{"compound": "ScCu3In2O6", "space_group": "C2/m", "system": "(010) surface, 9.8 Å film", "method": "PBEsol", "E_vac − E_CBM [eV]": 3.8}
{"compound": "Si2Ge2H", "system": "sheet", "method": "r2SCAN", "ionization potential (IP) [eV]": 4.5}
{"compound": "niobium arsenide (NbAs)", "space_group": "I4_1md", "system": "(110) facet, film 7.3 angstroms in thickness", "method": "PET-OMat-S (machine-learned potential)", "surface energy [J m⁻²]": 1.9}
{"compound": "1T-HfS2", "space_group": "P-3m1", "system": "sheet, 1 layer", "method": "r2SCAN", "calculated direct band gap [eV]": 2.395}
{"compound": "MgAg2 (001)", "space_group": "Immm", "system": "film 17.7 angstroms in thickness", "method": "LDA", "surface energy [J m⁻²]": 1.4}
{"compound": "HfAl", "space_group": "P4/mmm", "system": "neutral H interstitial, 32-atom cell", "method": "AM05", "density of electronic states g(E) within roughly 0.4 eV on either side of the Fermi level [states/eV per atom]": 0.678}
{"compound": "ordered In0.25Ga0.75P0.75Sb0.125As0.125", "space_group": "P1", "method": "PBEsol+D3(BJ)", "effective mass of electrons [mₑ]": 0.07}
{"compound": "Ge4SSeTe2", "space_group": "Cm", "system": "(010) surface, 6.0 Å film", "method": "PBEsol", "average nearest-neighbor distance ⟨d_NN⟩ [Å]": 2.523, "vertical distance between the film's topmost and bottommost nuclei [Å]": 4.127, "shortest nearest-neighbor distance [Å]": 2.217}
{"compound": "ordered Ta0.5Nb0.5P", "space_group": "Imm2", "method": "r2SCAN", "mean atomic volume [Å^3/atom]": 16}
{"compound": "In3Se2S", "space_group": "Cm", "system": "sheet, 2 layers", "method": "PET-OMAD-S+D3(BJ) (machine-learned potential)", "cleavage energy [J m⁻²]": 0.5}
{"compound": "Hf2W2C3", "space_group": "R-3m", "system": "substitutional Cl on the C site (next to 3 Hf and 3 W), 1-in-12 replacement", "method": "r²SCAN+SOC", "density of electronic states g(E) within roughly 0.4 eV on either side of the Fermi level [states/eV per atom]": 0.448}
{"compound": "hexagonal tungsten mononitride (11-20)", "space_group": "P-6m2", "system": "film 4.3 angstroms in thickness", "method": "PBEsol", "average nearest-neighbor distance ⟨d_NN⟩ [Å]": 2.095, "vertical distance between the film's topmost and bottommost nuclei [Å]": 2.677, "shortest nearest-neighbor distance [Å]": 2.070}
{"compound": "tetradymite-type Sb2SeTe2", "space_group": "R-3m", "system": "2D sheet, 1 layer thick", "method": "LDA", "ionization potential (IP) [eV]": 5.2}
{"compound": "ordered SnS0.5Se1.5", "space_group": "P-1", "system": "neutral antisite S on the Se sublattice (site 2 of 3), 24-atom simulation cell", "method": "HSE06@PBE", "calculated widest DOS gap near the Fermi level E_F [eV]": 1.199, "calculated HOMO-LUMO gap [eV]": 1.199}
{"compound": "NiAs-type aluminum arsenide (11-20)", "space_group": "P6_3/mmc", "system": "film 7.5 angstroms in thickness", "method": "PBEsol", "remark": "doubtful", "density of electronic states g(E) within roughly 0.4 eV on either side of the Fermi level [states/eV per atom]": 0.235}
{"compound": "ordered Sn0.5Si0.5SSe", "space_group": "C2", "method": "PBEsol", "unit-cell parameter a [Å]": 8.147, "b lattice parameter [Å]": 9.465, "cell length c [Å]": 5.687, "volumetric mass density [g/cm^3]": 3.868, "average nearest-neighbor distance ⟨d_NN⟩ [Å]": 2.233, "average distance between Si and its 4 nearest neighbours [Å]": 2.206}
{"compound": "baddeleyite (zirconia)", "system": "(001) facet, film 7.8 angstroms in thickness", "method": "HSE06@PBE", "calculated E_gap [eV]": 5.8, "measured": "bulk ZrO2 (P21/c): band gap 5.5 eV"}
{"compound": "AlBSb2", "space_group": "R3m", "system": "neutral Al vacancy, 28-atom simulation cell", "method": "PBEsol", "density of electronic states g(E) within roughly 0.4 eV on either side of the Fermi level [states/eV per atom]": 0.196}
{"compound": "t-hafnium oxide (100)", "system": "film 5.4 angstroms in thickness", "method": "PW91", "E_vac − E_CBM [eV]": 2.4, "measured": "HfO2 (phase not stated): electron affinity 2.5 eV"}
{"compound": "ScInGa2Al4O12", "space_group": "P1", "method": "MACE-MPA-0 (machine-learned potential)", "arithmetic mean of the Voigt and Reuss shear moduli [GPa]": 72.99, "isotropic Young's modulus in the Voigt–Reuss–Hill (VRH) scheme [GPa]": 189.8, "maximum zone-centre phonon frequency ω_max of the modelled cell [cm^-1]": 763.5, "mixing energy relative to InGaAl2O6 and ScGaAl2O6 in the Cm structure [meV per atom]": 2.640, "ν_VRH": 0.300, "polycrystalline P-wave velocity [km s⁻¹]": 7.565}
{"compound": "ordered Ta0.5Nb0.5C", "space_group": "P3m1", "method": "PBE", "density of electronic states g(E) within roughly 0.4 eV on either side of the Fermi level [states/eV per atom]": 0.762}
{"compound": "magnesium metasilicate ilmenite", "method": "PBE", "mean atomic volume [Å^3/atom]": 9, "measured": "volume 8.75 Å³/atom (diffraction)"}
{"compound": "ordered Hf0.5Ti0.5SiC2", "space_group": "P3m1", "method": "rev-vdW-DF2", "remark": "doubtful: it includes the strain energy of another functional's geometry", "ΔH_f [eV/atom]": -0.1}
{"compound": "WRuO4", "system": "(100) film, about 10 Å thick ({110} on the underlying tetragonal axes), with S for the outermost O", "method": "r²SCAN+rVV10", "magnetization M [μB per atom]": 0.1}
{"compound": "RbCdHg3As3", "space_group": "Pmm2", "method": "MACE-MPA-0 (machine-learned potential)", "remark": "doubtful: it relaxed to a cell whose proportions differ from the given one's by over 8%", "arithmetic mean of the Voigt and Reuss shear moduli [GPa]": 7.08, "isotropic Young's modulus in the Voigt–Reuss–Hill (VRH) scheme [GPa]": 19.39, "maximum zone-centre phonon frequency ω_max of the modelled cell [cm^-1]": 167.2, "mixing energy relative to RbHg4As3 and RbCd4As3 in the P4/mmm structure [meV per atom]": 19.16, "ν_VRH": 0.369, "polycrystalline P-wave velocity [km s⁻¹]": 2.107}
{"compound": "CaZnO2", "space_group": "R-3m", "system": "(11-20) surface, 6.4 Å film", "method": "BLYP+D3", "remark": "doubtful: it includes the strain energy of another functional's geometry", "surface energy [J m⁻²]": 1.8}
{"compound": "TiPt2Se6", "space_group": "P-3m1", "system": "neutral Pt vacancy, 36-atom simulation cell", "method": "PBE+D3(BJ)", "avg. 1NN radial relaxation around the defect (+ outward, − inward) [Å]": -0.128, "max. displacement of host atoms [Å]": 0.503}
{"compound": "KGaF4", "space_group": "I-4m2", "system": "(100) surface, 7.4 Å film", "method": "LAK", "remark": "doubtful: it includes the strain energy of another functional's geometry", "surface energy [J m⁻²]": 0.1}
{"compound": "tetragonal strontium carbide", "system": "neutral C vacancy, C-rich environment, 48 atoms per supercell", "method": "PBE+D3", "remark": "doubtful: it includes the strain energy of another functional's geometry", "defect formation enthalpy ΔH_f [eV]": 2.9}
{"compound": "bcc iron", "space_group": "Im-3m", "method": "PBE", "mean atomic volume [Å^3/atom]": 11, "measured": "volume 11.78 Å³/atom (diffraction)"}
{"compound": "GeBiScTe4", "system": "2D sheet", "method": "WC", "remark": "doubtful", "E_vac − E_CBM [eV]": 4.8}
{"compound": "mercury telluride (HgTe)", "space_group": "P3_221", "system": "(10-10) facet, film 15.1 angstroms in thickness", "method": "LDA", "calculated E_gap [eV]": 0.9, "measured": "bulk HgTe (zincblende, F-43m): band gap 0.0 eV (298 K, zero-gap, direct)"}